VS$_2$ (vanadium sulfide), 2D form, +3% in-plane uniaxial strain perpendicular to the shortest lattice vector, other dimensions fixed by DFT-LDA => ⟨d$_{NN}$⟩ 2.313 angstrom, height difference Δz between the highest and lowest atoms 2.898 angstrom, shortest center-to-vertex distance in the S coordination polyhedron 2.313 angstrom, distance from sulfur to the furthest atom in its first coordination sphere 2.331 angstrom
rock salt CsCl by RPBE => theoretical energy gap 4.8 eV [observed: CsCl (Pm-3m): band gap = 8.1 eV]
ordered CoGe$_{0.625}$Si$_{0.375}$ in R3 by PET-MAD-S 1.6 (machine-learned potential) => volume per atom 11 Å³/atom
MgZnPI in P3m1, +1.6% biaxial strain in the (0001) plane by AM05 (remark: without LO-TO splitting) => highest-frequency Γ mode without LO–TO splitting 377 1/cm
BaCsClI$_2$ in P4/mmm by HSE06@PBE => theoretical smallest direct gap 4.769 eV
LaYLu$_2$O$_6$ (lanthanum yttrium lutetium oxide) in P$\bar{3}$m1 by GGA-PBE => lattice parameter a 3.750 angstrom, unit-cell parameter c 12.89 angstrom, ρ 7.123 g/cm3, ⟨d$_{NN}$⟩ 2.224 angstrom
TiNiSi$_2$ (titanium nickel silicide) in P4/mmm, +1.5% biaxial strain parallel to (001) by PET-OMat-S (machine-learned potential) => strain-induced change in total energy 3.624 meV per atom, mean biaxial stress (tension positive) 2.859 GPa
Fe$_3$Sn intermetallic in Fm$\bar{3}$m by GGA-PBEsol => magnetic moment per atom 1.6 μB/atom [observed: Fe3Sn (P63/mmc): net moment = 1.7 μB/atom (at 2 K, by SQUID magnetometry, on a single crystal)]
LaAgOS in P3m1, -0.8% biaxial strain in the (0001) plane by r²SCAN => theoretical energy gap 0.3 eV
TiAu$_3$Al$_8$ intermetallic in C222 by SCAN => theoretical energy gap 0.0 eV
In$_6$AlSb$_7$ (indium aluminum antimonide) in R3, -3.6% biaxial strain parallel to (0001) by GGA-PBE => theoretical energy gap 0.0 eV
Heusler AlRu$_2$Nb by optB88-vdW => DOS near E$_F$ (about ±0.2 eV) 0.076 states/eV per atom
Mg2CdZnO4 in P4/mmm by DFT-LDA => compression modulus 178 GPa
wurtzite InAs in P63mc, +3% biaxial strain in the (0001) plane by PET-OMAD-S (machine-learned potential) => volume per atom 29 Å³/atom [observed: unstrained InAs (F-43m): volume = 27.79 Å³/atom (diffraction)]
TlFe$_5$O$_8$ (thallium iron oxide) in C2/m by PBE+U => magnetic moment per atom 0.5 μB/atom
ordered In$_{0.5}$Al$_{0.5}$P in P$\bar{4}$m2 by GGA-PBE (remark: without LO-TO splitting) => highest-frequency Γ mode without LO–TO splitting 399 1/cm